First-principles data

GW (G0W0 from HSE06) predicts that Ba2BiO6Ta [C2/m] has a calculated smallest direct gap of 3.910 eV and a median energy of the optical transitions of 8.368 eV. In experiments on Ba2BiO6Ta (R-3), the band gap is 3.2 eV (film, 40 nm, optical absorption).
MN12-SX predicts that C8H14O4 [P1] (at 1.5 GPa) has a calculated smallest direct gap of 6.970 eV.